Simulation summary

Q: What does r²SCAN give for Sn5C (space group P-6m2)?
A: The D_calc is 5.869 g/cm³, the mean nearest-neighbour distance is 2.531 Å, the a is 4.268 Å, the lattice parameter c is 21.73 Å and the mean distance between the Sn site and its first-shell neighbors is 2.697 Å.

Q: What does r²SCAN give for Sr2SnO2Se2 (space group C2/m)?
A: The D_calc is 5.329 g/cm³, the mean nearest-neighbour distance is 2.343 Å, the a is 12.19 Å, the b is 3.949 Å, the lattice parameter c is 7.312 Å and the β (conventional cell) is 121.1 degrees.

Task: estimate the r²SCAN result for Ta4NbMo2 (space group Cmmm).
Answer: D_calc 13.46 g/cm³, mean nearest-neighbour distance 2.691 Å, a 5.148 Å, b 8.974 Å, lattice parameter c 5.385 Å and Nb–neighbour distance averaged over the 4 closest atoms 2.587 Å

Task: estimate the HSE result for Rb2AuCl (space group P4/mmm).
Answer: D_calc 4.915 g/cm³, mean nearest-neighbour distance 3.501 Å, a 4.051 Å, lattice parameter c 8.303 Å and average nearest-neighbor distance at the 8-coordinate Cl site 3.464 Å

Q: What does r²SCAN give for HfPd (space group Cmcm)?
A: The D_calc is 12.80 g/cm³, the mean nearest-neighbour distance is 2.764 Å, the a is 3.304 Å, the b is 10.28 Å, the lattice parameter c is 4.352 Å and the average nearest-neighbor distance at the 7-coordinate Hf site is 2.814 Å.
In experiments on HfPd (Cmcm), a = 3.33, b = 10.34, c = 4.29 Å (polycrystal, Rietveld refinement, on the paper's own axes).

Task: estimate the r²SCAN+D3(BJ) result for InAs (space group P4/nmm).
Answer: D_calc 6.532 g/cm³, mean nearest-neighbour distance 2.765 Å, a 4.585 Å, lattice parameter c 4.588 Å and average nearest-neighbor distance at the 4-coordinate As site 2.765 Å
As measured, InAs (F-43m) has a density of 5.67 g/cm³.

Task: estimate the HSE06+D3 result for TeO2 (space group Pmc21).
Answer: D_calc 5.668 g/cm³, mean nearest-neighbour distance 1.863 Å, a 5.328 Å, b 4.367 Å, lattice parameter c 8.039 Å and average nearest-neighbor distance at the 3-coordinate Te site 1.895 Å
Experiment gives TeO2 (paratellurite, P41212) a density of 6.017 g/cm³ (calculated from X-ray cell).

Task: estimate the HSE result for Zr4Ni4AlGaSb2 (space group I-4).
Answer: D_calc 7.248 g/cm³, mean nearest-neighbour distance 2.562 Å, a 5.994 Å, lattice parameter c 11.99 Å, Ga–neighbour distance averaged over the 10 closest atoms 2.823 Å and Al–neighbour distance averaged over the 10 closest atoms 2.816 Å

Q: What does r²SCAN give for Ta2NbAsN2 (space group Amm2)?
A: The D_calc is 11.97 g/cm³, the mean nearest-neighbour distance is 2.313 Å, the a is 3.000 Å, the b is 9.462 Å, the lattice parameter c is 5.451 Å and the average nearest-neighbor distance at the 6-coordinate N site is 2.276 Å.

Task: estimate the r²SCAN result for HfNi6Ga (space group P4/mmm).
Answer: D_calc 10.55 g/cm³, mean nearest-neighbour distance 2.504 Å, a 3.657 Å, lattice parameter c 7.063 Å and average nearest-neighbor distance at the 12-coordinate Ga site 2.513 Å

Q: What does r²SCAN give for Ga3AlSb4 (space group Amm2)?
A: The D_calc is 5.177 g/cm³, the mean nearest-neighbour distance is 2.658 Å, the a is 4.346 Å, the b is 8.692 Å, the lattice parameter c is 12.28 Å and the average nearest-neighbor distance at the 4-coordinate Sb site is 2.661 Å.

Q: What does r²SCAN give for Co4HfTiSi4 (space group Cmmm)?
A: The D_calc is 7.436 g/cm³, the mean nearest-neighbour distance is 2.333 Å, the a is 5.183 Å, the b is 9.549 Å, the lattice parameter c is 5.184 Å and the average nearest-neighbor distance at the 16-coordinate Ti site is 2.922 Å.

Task: estimate the r²SCAN result for SnS2 (space group P21).
Answer: D_calc 3.375 g/cm³, mean nearest-neighbour distance 2.408 Å, a 6.128 Å, b 10.50 Å, lattice parameter c 6.350 Å and β (conventional cell) 118.2 degrees
Measurements on SnS2 (α) find a density of 4.5 g/cm³.

Task: estimate the r²SCAN result for Li2In2TeSe3 (space group C2).
Answer: D_calc 4.514 g/cm³, mean nearest-neighbour distance 2.596 Å, a 13.36 Å, b 6.069 Å, lattice parameter c 6.173 Å and β (conventional cell) 116.7 degrees

Task: estimate the r²SCAN result for SnCSi (space group Imm2).
Answer: D_calc 5.130 g/cm³, mean nearest-neighbour distance 2.149 Å, a 3.516 Å, b 3.694 Å, lattice parameter c 15.83 Å and average nearest-neighbor distance at the 4-coordinate C site 2.159 Å

Task: estimate the r²SCAN result for PtZn3 (space group I4/mmm).
Answer: D_calc 11.66 g/cm³, mean nearest-neighbour distance 2.646 Å, a 3.742 Å, lattice parameter c 7.958 Å and average nearest-neighbor distance at the 12-coordinate Pt site 2.703 Å

Task: estimate the r²SCAN result for BAl2InN3P (space group Amm2).
Answer: D_calc 4.270 g/cm³, mean nearest-neighbour distance 1.812 Å, a 3.250 Å, b 6.614 Å, lattice parameter c 9.139 Å and Al–neighbour distance averaged over the 3 closest atoms 1.894 Å

Q: What does r²SCAN give for Nb4Ag3 (space group P6/mmm)?
A: The D_calc is 9.308 g/cm³, the mean nearest-neighbour distance is 2.656 Å, the a is 5.245 Å, the lattice parameter c is 5.206 Å and the average nearest-neighbor distance at the 4-coordinate Ag site is 2.622 Å.

Q: What does r²SCAN give for GeInF5 (space group C2/c)?
A: The D_calc is 4.296 g/cm³, the mean nearest-neighbour distance is 1.991 Å, the a is 8.023 Å, the b is 7.247 Å, the lattice parameter c is 7.837 Å and the β (conventional cell) is 106.6 degrees.

Q: What does GGA-PBEsol give for Ba3Ca (space group Pmm2)?
A: The D_calc is 3.552 g/cm³, the mean nearest-neighbour distance is 4.178 Å, the a is 4.219 Å, the b is 6.888 Å, the lattice parameter c is 7.272 Å and the average nearest-neighbor distance at the 12-coordinate Ca site is 4.207 Å.

Q: What does HSE give for SnSiO4 (space group Pmmm)?
A: The D_calc is 5.842 g/cm³, the mean nearest-neighbour distance is 1.869 Å, the a is 2.931 Å, the b is 6.337 Å, the lattice parameter c is 6.452 Å and the average nearest-neighbor distance at the 6-coordinate Si site is 1.878 Å.

Task: estimate the r²SCAN result for Cs3RbK2Au3Cl3 (space group Cm).
Answer: D_calc 4.331 g/cm³, mean nearest-neighbour distance 3.325 Å, a 8.301 Å, b 14.38 Å, lattice parameter c 8.555 Å and β (conventional cell) 108.9 degrees

Task: estimate the GGA-PBEsol result for Ca2CuPtN (space group P4/mmm).
Answer: D_calc 6.810 g/cm³, mean nearest-neighbour distance 2.308 Å, a 4.859 Å, lattice parameter c 3.643 Å and average nearest-neighbor distance at the 2-coordinate Cu site 1.822 Å

Task: estimate the r²SCAN result for CaGa2TiO6 (space group R3).
Answer: D_calc 5.031 g/cm³, mean nearest-neighbour distance 1.961 Å, a 5.185 Å, lattice parameter c 13.75 Å and average nearest-neighbor distance at the 6-coordinate Ga site 2.008 Å